ordered TaW0.5Mo1.5 [P4/mmm, #123] by DFT-r2SCAN → basal-plane ρ_e-ph at 300 K 4.245 micro-ohm cm, 300 K lattice-scattering resistivity along c 4.936 micro-ohm cm, electron-phonon coupling constant λ 0.201, electron mean free path at 300 K 21.37 nm
rock-salt ZrN [Fm-3m, #225], +3% [111] uniaxial strain by DFT-r2SCAN → basal-plane ρ_e-ph at 300 K 15.93 micro-ohm cm, 300 K lattice-scattering resistivity along c 16.39 micro-ohm cm, electron-phonon coupling constant λ 0.868, electron mean free path at 300 K 4.548 nm [expt.: unstrained ZrN (Fm-3m): electron–phonon coupling constant 0.6266 (by McMillan's formula); unstrained ZrN (NaCl type, Fm-3m): resistivity 13.6 μΩ cm (298 K); unstrained ZrN (rock-salt, Fm-3m): resistivity 13.6 μΩ cm (bulk, approximate)]
Zr5Li [P4/mmm, #123] by DFT-r2SCAN → basal-plane ρ_e-ph at 300 K 59.03 micro-ohm cm, 300 K lattice-scattering resistivity along c 130.3 micro-ohm cm, electron-phonon coupling constant λ 1.083, electron mean free path at 300 K 1.954 nm
BaMgAu2Zn [I-4m2] by DFT-r2SCAN → basal-plane ρ_e-ph at 300 K 15.65 micro-ohm cm, 300 K lattice-scattering resistivity along c 30.44 micro-ohm cm, electron-phonon coupling constant λ 0.350, electron mean free path at 300 K 9.562 nm
Y3Ru2Pt [P4/mmm, #123], constrained to the Y3Ru2Ni lattice by DFT-r2SCAN → basal-plane ρ_e-ph at 300 K 8.038 micro-ohm cm, 300 K lattice-scattering resistivity along c 5.026 micro-ohm cm, electron-phonon coupling constant λ 0.135, electron mean free path at 300 K 24.72 nm
NbCu2Ag [P4/mmm] by DFT-PBEsol (remark: doubtful) → basal-plane ρ_e-ph at 300 K 17.53 micro-ohm cm, 300 K lattice-scattering resistivity along c 40.55 micro-ohm cm, electron-phonon coupling constant λ 0.645
rhombohedral Ni3C by DFT-PBEsol → basal-plane ρ_e-ph at 300 K 30.47 micro-ohm cm, 300 K lattice-scattering resistivity along c 20.20 micro-ohm cm, electron-phonon coupling constant λ 0.326, electron mean free path at 300 K 4.481 nm
BaCu2Al [R-3m, #166] by DFT-r2SCAN → basal-plane ρ_e-ph at 300 K 12.35 micro-ohm cm, 300 K lattice-scattering resistivity along c 96.05 micro-ohm cm, electron-phonon coupling constant λ 0.432, electron mean free path at 300 K 8.116 nm
YZnSi [I41md, #109], constrained to the LaZnSi lattice by DFT-PBEsol → basal-plane ρ_e-ph at 300 K 37.73 micro-ohm cm, 300 K lattice-scattering resistivity along c 35.26 micro-ohm cm, electron-phonon coupling constant λ 0.474, electron mean free path at 300 K 5.005 nm
MoCuZn2 [P4/mmm, #123] by DFT-r2SCAN (remark: doubtful: the k-mesh, or the interpolation on it, may be too coarse) → basal-plane ρ_e-ph at 300 K 7.902 micro-ohm cm, 300 K lattice-scattering resistivity along c 10.87 micro-ohm cm, electron-phonon coupling constant λ 0.331, electron mean free path at 300 K 13.32 nm
TaNi2Cu [I-4m2, #119] by DFT-r2SCAN → basal-plane ρ_e-ph at 300 K 56.58 micro-ohm cm, 300 K lattice-scattering resistivity along c 264.9 micro-ohm cm, electron-phonon coupling constant λ 1.132, electron mean free path at 300 K 3.116 nm
BaAg2Ga3 [P6/mmm] by DFT-r2SCAN → basal-plane ρ_e-ph at 300 K 27.47 micro-ohm cm, 300 K lattice-scattering resistivity along c 19.83 micro-ohm cm, electron-phonon coupling constant λ 0.725, electron mean free path at 300 K 5.839 nm